DFT results

PBE+D3(BJ) gives ordered HfS0.5Se1.5 [P-3m1, #164] (P-3m1 order with 12% unlike pairs) an enthalpy of formation of -1.4 eV per atom.
PBE gives FePt3B4 [Cm, #8] (remark: doubtful: it includes the strain energy of another functional's geometry) an enthalpy of formation of 0.0 eV per atom.
PBE predicts that ordered AlP0.25As0.5Sb0.25 [Pm, #6] has an enthalpy of formation of -0.4 eV per atom.
PBEsol gives NaScMn4As4 [C2/m, #12] an enthalpy of formation of -0.4 eV per atom.
PBE predicts that Sr2GaSbO6 [P4/mmm, #123] has an enthalpy of formation of -2.1 eV per atom.
r²SCAN gives HfZr2NbN4 [Cmmm, #65] (remark: doubtful: it includes the strain energy of another functional's geometry) an enthalpy of formation of -1.8 eV per atom.
PBEsol predicts that Hf2ZrSnSe8 [I-42m, #121] has an enthalpy of formation of -0.9 eV per atom.
r²SCAN gives NiCu2Al5 [Pmm2, #25] (remark: doubtful: it includes the strain energy of another functional's geometry) an enthalpy of formation of -0.2 eV per atom.
PBE gives IrPt2NiSi2 [R-3m] (remark: doubtful: it includes the strain energy of another functional's geometry) an enthalpy of formation of -0.1 eV per atom.
PBE predicts that Fe2PtNi [C2/m, #12] has an enthalpy of formation of -0.1 eV per atom.
PBE+D3(BJ) gives W3VS5Se3 [P3m1, #156] an enthalpy of formation of -0.8 eV per atom.
TPSS predicts that Hf3S2Se3Te [P3m1, #156] (remark: doubtful: it includes the strain energy of another functional's geometry) has an enthalpy of formation of -1.4 eV per atom.
PET-OMat-S+D3(BJ) (machine-learned potential) gives an isolated sheet of Sc6SSe4Te4 an enthalpy of formation of -1.4 eV per atom.
r²SCAN+D3(BJ)-ATM predicts that YSi2TaO8 [I-4m2, #119] has an enthalpy of formation of -3.3 eV per atom.
PBE predicts that WSiC2 [P6_3mc, #186] (remark: doubtful: it includes the strain energy of another functional's geometry) has an enthalpy of formation of 0.3 eV per atom.
LDA gives ZnTe (zinc telluride) [Cmcm, #63] an enthalpy of formation of -0.1 eV per atom. In the lab, ZnTe (F-43m) shows a formation enthalpy of -120 kJ/mol (298 K, thermochemical tables).
PBE+D3(BJ) predicts that AlGaNAs [Pmm2] has an enthalpy of formation of -0.4 eV per atom.
LAK predicts that perovskite potassium bismuthate has an enthalpy of formation of -1.3 eV per atom.
PBE predicts that Ru5Rh [P-6m2, #187] (remark: doubtful: it includes the strain energy of another functional's geometry) has an enthalpy of formation of 0.0 eV per atom.
BLYP predicts that GeHfO4 [Cmmm, #65] has an enthalpy of formation of -2.6 eV per atom.
PBE gives ordered Si0.5Sn0.5 [P6_3/mmc, #194] (remark: doubtful: it includes the strain energy of another functional's geometry) an enthalpy of formation of 0.4 eV per atom.
r²SCAN gives Ge6SSe3Te2 [C2/m, #12] an enthalpy of formation of -0.1 eV per atom.
PBEsol predicts that zinc-blende Si0.5Ge0.5 has an enthalpy of formation of 0.0 eV per atom.
PET-OMat-S+D3(BJ) (machine-learned potential) predicts that ordered AlSe0.5S0.5 [P-6m2, #187] has an enthalpy of formation of -0.8 eV per atom.
PBE+D3(BJ) gives AlB3N3Sb [P3m1, #156] an enthalpy of formation of -0.5 eV per atom.
PBE+D3(BJ) gives AlB6N7 [Fmm2] an enthalpy of formation of -1.2 eV per atom.
r²SCAN gives Sn2Ge5Si5 [P1, #1] an enthalpy of formation of 0.1 eV per atom.
PBE gives LaFeO3 (lanthanum ferrite) [P3m1, #156] an enthalpy of formation of -2.1 eV per atom. Measurements on LaFeO3 (Pnma) find a formation enthalpy of -1374 kJ/mol (298 K).
PBE gives Nd3Co3GaAl8 [Pm-3m] an enthalpy of formation of -0.4 eV per atom.
PBE+U predicts that Li2NiFeF7 [Imma, #74] has an enthalpy of formation of -2.7 eV per atom.
PBE gives TiSiO4 (titanium orthosilicate) [F-43m, #216] an enthalpy of formation of -2.8 eV per atom.
PBE+U gives EuIr2Ga3 [Cmcm, #63] an enthalpy of formation of -0.6 eV per atom.